Computed values

H3 Ti1 V1 (P4/nmm)
functional: r²SCAN
V/N: 7.4 Å³/atom

Co1 K1 O4 Ti1 (C2)
functional: r2SCAN+rVV10
V/N: 12.8 Å³/atom

Cr2 Ni1 S4 (C2/m)
functional: r²SCAN
V/N: 16.3 Å³/atom

CsCl-type LiAg (Pm-3m)
functional: r²SCAN
V/N: 15.5 Å³/atom
experiment: volume 15.90 Å³/atom (diffraction)

ordered Sr0.75Ca0.25Tl3 (Im-3m)
functional: r²SCAN
V/N: 29.7 Å³/atom

As1 Ga1 Hg1 S1 (R3m)
functional: r²SCAN
V/N: 24.1 Å³/atom

Au1 Cs1 F4 (I-4m2)
functional: r²SCAN
V/N: 27.6 Å³/atom

rock-salt BaTe (Fm-3m)
functional: r2SCAN+rVV10
V/N: 43.2 Å³/atom
experiment: volume 42.62 Å³/atom (diffraction)

Ag1 Lu1 Te2 (P3m1)
functional: r2SCAN+rVV10
V/N: 30.3 Å³/atom

H2 Ta1 (R3m)
functional: r²SCAN
V/N: 7.7 Å³/atom

LiF (P63/mmc)
functional: r²SCAN
V/N: 8.1 Å³/atom
experiment: LiF (Fm-3m): volume 8.17 Å³/atom (diffraction)

TiTaH3 (R3m)
functional: r²SCAN
V/N: 8.5 Å³/atom